Computed values

Q: What does r2SCAN give for In3AlAs3Sb (R3m) (remark: without LO-TO splitting)?
A: The highest optical phonon frequency at Γ is 321 1/cm.

Q: What does HSE06 give for YNb2Ge2 (I4/mmm) (on the lattice of YV2Ge2) (remark: without LO-TO splitting)?
A: The highest optical phonon frequency at Γ is 359 1/cm.

Task: estimate the r2SCAN result for Ti2Pd3 (C2/m) (remark: without LO-TO splitting).
Answer: highest optical phonon frequency at Γ 263 1/cm

Q: What does r2SCAN give for Hf2Pt2ZnHg (C2/m) (+1.6% biaxial strain in the (001) plane, other dimensions held) (remark: without LO-TO splitting)?
A: The highest optical phonon frequency at Γ is 193 1/cm.

Q: What does optB88-vdW give for HfZrTiSe6 (P312) (remark: without LO-TO splitting)?
A: The highest optical phonon frequency at Γ is 248 1/cm.

Q: What does r2SCAN give for Ba3P2O8 (R-3m) ([1-100], [11-20] shear strain component = +4.5%) (remark: without LO-TO splitting)?
A: The highest optical phonon frequency at Γ is 1046 1/cm.
When unstrained Ba3P2O8 (R-3m) is measured, the highest zone-centre phonon is 1043 cm⁻¹ (powder, Raman).

Task: estimate the r2SCAN result for Ca2CdTe3 (P-3m1) (at the lattice parameters of Ca2MgTe3) (remark: without LO-TO splitting).
Answer: highest optical phonon frequency at Γ 228 1/cm

Q: What does PET-OMat-S (machine-learned potential) give for YAsTe (P4/nmm) (at 3 GPa) (remark: without LO-TO splitting)?
A: The highest optical phonon frequency at Γ is 193 1/cm.